[r2SCAN] hexagonal Ba2NiSi3 [P-62m, #189]: a = 11.43 Å, lattice parameter c = 3.890 Å; vs experimental value: a = 11.392, c = 3.938 Å (293 K)
[HSEsol+SOC] (110) monoclinic Pb6S5Te surface [P2/m, #10], 3.7 Å thick layer: CBM depth below vacuum = 3.94 eV
[PBEsol] CaCO3-IIIb [P-1], (100) surface, 8.7 Å film: mean distance to the closest neighbouring atom = 1.483 Å, geometric slab thickness excluding atomic radii = 6.951 Å, shortest interatomic contact = 1.262 Å
[WC] monoclinic MoReS4 [Pc, #7], sheet, 2-layer slab: average DOS within approximately ±0.2 eV of the Fermi level = 0.579 states/eV per atom
[PBEsol] rhombohedral BiNiF6 [R-3, #148], Pb replacing Bi, 1 out of 4: average DOS within approximately ±0.4 eV of the Fermi level = 0.319 states/eV per atom, spin polarization P close to the Fermi level = 18.74 %, maximum local spin moment = 1.086 μ_B
[rVV10] monoclinic Ti2ZrMoTe8 [P2/m, #10] (remark: not the ground state): magnetization M = 0.13 μB/atom
[PBEsol] Mg4GaSn5 [P4/mmm]: V/N = 23.1 Å³ per atom
[r2SCAN] (11-20) trigonal Ga3AlAs4 surface [P3m1, #156], 4.0 Å thick layer: mean distance to the closest neighbouring atom = 2.389 Å, geometric slab thickness excluding atomic radii = 2.427 Å, shortest interatomic contact = 2.385 Å
[r2SCAN] rhombohedral KRbSn2O3 [R-3m, #166]: enthalpy of formation = -1.60 eV per atom
[LDA] orthorhombic TiMo2NbSe8 [Pmm2, #25], neutral Ti-on-Mo antisite (site 2 of 2), 24-atom supercell, referenced to the pure elements (remark: doubtful: it includes the strain energy of another functional's geometry): E_f = -0.67 eV
[r2SCAN+D3(BJ)] (110) tetragonal CaNbRh2 surface [P4/mmm, #123], 11.1 Å thick layer: theoretical band-gap energy = 0.00 eV
[TM] V2S3 [R-3c] (remark: doubtful: it includes the strain energy of another functional's geometry): enthalpy of formation = -1.00 eV per atom
[PBEsol+U] rhombohedral MnZnTi2O6 [R3, #146], In replacing Zn, 1 out of 4 (remark: doubtful: the run may have ended in a false, metastable or unconverged electronic or spin state): total spin magnetic moment of the cell = 21 μ_B
[HSE06] Sr2ZrAlO6 [Fm-3m], Ti substituting for Zr, 1 in 4 (remark: doubtful): total spin magnetic moment of the cell = 4 μ_B
[DSH] orthorhombic CaV2O5 [Pmmn, #59], Ce replacing vanadium, 1 out of 8: theoretical energy gap between occupied and unoccupied states = 3.888 eV, total spin magnetic moment of the cell = 1 μ_B, maximum local spin moment = 0.759 μ_B
[HSEsol+SOC] (100) orthorhombic La3Ir surface [Pnma, #62], 7.3 Å thick layer (remark: doubtful: it includes the strain energy of another functional's geometry): γ_surf = 1.02 J/m²